{"formula": "Cr2NiS4", "sg": "C2/m, #12", "xc": "PBE", "largest atomic moment [μB]": 2.21, "magnetisation [T]": 0.00, "size of the spin polarisation at Fermi level [%]": 0.0, "lead of parallel spins over the best other order [meV per magnetic atom]": -43, "observed": "ordered moment = 1.57 μB (for Cr, 1.8 K, powder neutron diffraction)"}
{"formula": "VHgCl4", "sg": "Imma, #74", "xc": "PBE+U", "largest atomic moment [μB]": 2.45, "magnetisation [T]": 0.00, "lead of parallel spins over the best other order [meV per magnetic atom]": -13}